crystal, space group, system, functional, remark, result, experiment
LiMg2Tl, Fm-3m, holes, r2SCAN + SOC, "The undoped crystal's own electrons and holes change the coefficient by 10 μV/K or more up to 10²¹ per cm³ at 300 K, up to 10²¹ at 600 K and up to 10²¹ at 900 K, and the second set's often at heavier doping and lower temperature too. Those values, of which some even have their sign reversed, hang on the overlap, and on giving electrons and holes the same relaxation time. r2SCAN can close a real gap. HSE06 gives these bands no gap", "S (300 K, doping 1e+18 cm⁻³) -5 uV/K; S (300 K, doping 1e+19 cm⁻³) -5 uV/K; S (300 K, doping 1e+20 cm⁻³) -4 uV/K; S (300 K, doping 1e+21 cm⁻³) 0 uV/K", -
Cu3MoO3F3, R3, -, r²SCAN, -, static dielectric constant ε_0 17, -
BaCa2P2, P-3m1, at 300 kelvin, r2SCAN+rVV10, -, κ_L 4.2 W m⁻¹ K⁻¹; phonon thermal conductivity of the isotopically pure crystal 4.2 W m⁻¹ K⁻¹; κ_L at 100 nm grain size 2.7 W m⁻¹ K⁻¹; lattice heat diffusivity 3.3 mm²/s; constant-volume heat capacity 1.27 MJ/(m³ K); specific-heat-weighted anharmonic phonon linewidth in percent of frequency 1.6, -
Ca2Hf3S8, C2/m, at 300 kelvin, r²SCAN, -, κ_L 3.7 W m⁻¹ K⁻¹; phonon thermal conductivity of the isotopically pure crystal 3.7 W m⁻¹ K⁻¹; κ_L at 100 nm grain size 2.1 W m⁻¹ K⁻¹; lattice heat diffusivity 2.3 mm²/s; constant-volume heat capacity 1.57 MJ/(m³ K); specific-heat-weighted anharmonic phonon linewidth in percent of frequency 2.2, -
C10H16O4S2, P-1, -, r2SCAN+rVV10, -, average on-site IFC (C) 786 N/m; average on-site IFC (H) 227 N/m; average on-site IFC (O) 471 N/m; average on-site IFC (S) 277 N/m, -
Ba2YS3, C2/m, -, r2SCAN+rVV10, -, rms atomic displacement of barium per Cartesian direction at 0 K 0.038 Å; rms atomic displacement of yttrium per Cartesian direction at 0 K 0.041 Å; rms atomic displacement of sulfur per Cartesian direction at 0 K 0.052 Å, -
MnFe6Ge6, P6/mmm, -, r²SCAN, -, max. phonon frequency 333 cm^-1; average phonon frequency 184 cm^-1; Debye temperature θ_D from the average phonon frequency 354 K; maximum phonon gap 0 cm^-1; E_ZPE 34.3 meV/atom; constant-volume specific heat capacity at 298 K 0.365 J g⁻¹ K⁻¹, -
PaCl5, C2/c, -, r2SCAN+rVV10, -, d_NN(Pa–Cl) 2.48 Å, -
PrB2C2, P4/mbm, -, r²SCAN, -, highest phonon energy ħω_max 160 meV, -
BaI2·2H2O, C2/c, -, r²SCAN, -, d_NN(O–H) 0.98 Å; d_NN(H–I) 2.64 Å; d_NN(Ba–O) 2.85 Å, -
argutite (GeO2), -, at 300 kelvin, r²SCAN, -, phonon frequency below which 50% of the heat is carried 132 cm^-1; phonon frequency below which 90% of the heat is carried 318 cm^-1, -
ScWN3, P2_1/m, negative charge carriers (e⁻), r2SCAN + SOC, -, peak relaxation-time-normalized power factor at room temperature 6.4 ×10¹⁰ W/(m K² s); peak relaxation-time-normalized power factor at 600 K 19 ×10¹⁰ W/(m K² s); peak relaxation-time-normalized power factor at 900 K 31 ×10¹⁰ W/(m K² s), -
alpha-Na2S2, -, negative charge carriers (e⁻), r2SCAN + SOC, "The undoped crystal's own electrons and holes change the coefficient by 10 μV/K or more up to 10¹⁸ per cm³ at 900 K, and the second set's often at heavier doping and lower temperature too. Those values hang on the gap, and on giving electrons and holes the same relaxation time. r2SCAN usually makes a gap too narrow. HSE06 gives these bands a gap of 1.89 eV", peak relaxation-time-normalized power factor at room temperature 36 ×10¹⁰ W/(m K² s); peak relaxation-time-normalized power factor at 600 K 91 ×10¹⁰ W/(m K² s); peak relaxation-time-normalized power factor at 900 K 140 ×10¹⁰ W/(m K² s), -
CdGaAsS, R3m, electrons, r2SCAN + SOC, -, "S (600 K, doping 1e+18 cm⁻³) -267 uV/K; S (600 K, doping 1e+19 cm⁻³) -108 uV/K", -
RbLi2Ga2(BO3)3, P2/c, -, r²SCAN, -, volume per atom 12 Å^3/atom, "volume = 11.69 Å³/atom (296 K, diffraction)"
CsTi2Cl7, P2/c, -, r2SCAN+U+rVV10, -, average on-site IFC (Cs) 25 N/m; average on-site IFC (Ti) 186 N/m; average on-site IFC (Cl) 82 N/m, -
In5As3S3, Pmm2, -, r2SCAN+rVV10 and r2SCAN, -, directionally averaged high-frequency permittivity 8.14, -
Ni2CoO2(BO3), Pbam, -, r2SCAN+U and HSE06, -, static dielectric constant ε_0 9, -
GaAlO3, Pna2_1, -, r²SCAN, -, Fröhlich coupling constant α for electrons 1.72; polaronic binding energy of a conduction electron 133 meV; polaronic electron mass 0.47 m_0; Fröhlich coupling constant α for holes 10.3; mean longitudinal optical phonon energy 76 meV, -
Cu3Mo2O10, P2_1/c, -, r²SCAN, has imaginary modes, phonon ω_min (imaginary modes negative) -81 cm^-1, -
Ga2SeS2, Cc, -, r²SCAN, -, elastic modulus c44 24.2 GPa; elastic modulus c55 24.5 GPa; elastic modulus c66 21.1 GPa; elastic modulus c15 -3.7 GPa; elastic modulus c25 -0.6 GPa; elastic modulus c35 -4.9 GPa, -
NaCu3Te2, R-3m, holes, r2SCAN + SOC, "The undoped crystal's own electrons and holes change the coefficient by 10 μV/K or more up to 10¹⁸ per cm³ at 600 K and up to 10¹⁹ at 900 K, and the second set's often at heavier doping and lower temperature too. Those values, of which some even have their sign reversed, hang on the gap, and on giving electrons and holes the same relaxation time. r2SCAN usually makes a gap too narrow. HSE06 gives these bands a gap of 0.79 eV", "(PF/τ)_max (300 K, abs(S) ≥ 100 μV/K) 3.5 ×10¹⁰ W/(m K² s)", -
Cd2ZnSe3, Imm2, negative charge carriers (e⁻), r2SCAN + SOC, -, "S (600 K, doping 1e+18 cm⁻³) -303 uV/K; S (600 K, doping 1e+19 cm⁻³) -131 uV/K", -
CuPtF6, Cc, at 300 kelvin, r²SCAN, -, phonon frequency below which 50% of the heat is carried 54 cm^-1; phonon frequency below which 90% of the heat is carried 154 cm^-1, -
Ca2BN2F, Pnma, at 300 K, r²SCAN, -, κ_L 4.5 W m⁻¹ K⁻¹; phonon thermal conductivity of the isotopically pure crystal 4.5 W m⁻¹ K⁻¹; κ_L at 100 nm grain size 3.7 W m⁻¹ K⁻¹; lattice heat diffusivity 2.0 mm²/s; constant-volume heat capacity 2.25 MJ/(m³ K); specific-heat-weighted anharmonic phonon linewidth in percent of frequency 1.7, -
ReAlGe, I4mm, at 600 kelvin, r²SCAN, -, phonon frequency below which 50% of the heat is carried 105 cm^-1; phonon frequency below which 90% of the heat is carried 157 cm^-1, -
CaGaP, Pnma, -, r²SCAN, -, volume per atom 22 Å^3/atom, -
Ho2Zn(SO4)2(TeO3)2, P-1, -, r²SCAN, -, rms displacement u_rms of O along [100] at T = 298 K 0.110 Å; rms displacement of O along the b axis at 298 K 0.106 Å; 298 K rms displacement ⟨u_c²⟩^(1/2) of oxygen atoms 0.102 Å, -
Cu2CdSiSe2S2, Fmm2, -, r²SCAN, -, energy above the convex hull 15 meV/atom; atomization energy per atom 3.61 eV/atom; density 4.92 g/cm³, -
GdScBr6, C2, at 300 kelvin, r2SCAN+rVV10, -, κ_L along a 0.79 W m⁻¹ K⁻¹; LTC along the b-axis 0.76 W m⁻¹ K⁻¹; κ_lat (c axis) 0.38 W m⁻¹ K⁻¹, -
GaF3, Cmcm, at 600 kelvin, r²SCAN, -, phonon frequency below which 50% of the heat is carried 66 cm^-1; phonon frequency below which 90% of the heat is carried 356 cm^-1, -
ZnO, R3m, -, r2SCAN + SOC, "The undoped crystal's own electrons and holes change the coefficient by 10 μV/K or more up to 10¹⁸ per cm³ at 900 K, and the second set's often at heavier doping and lower temperature too. Those values hang on the gap, and on giving electrons and holes the same relaxation time. r2SCAN usually makes a gap too narrow. HSE06 gives these bands a gap of 2.47 eV", Seebeck tensor component S_aa at 900 K without doping -513 uV/K; intrinsic c-axis thermopower at 900 K -554 uV/K, -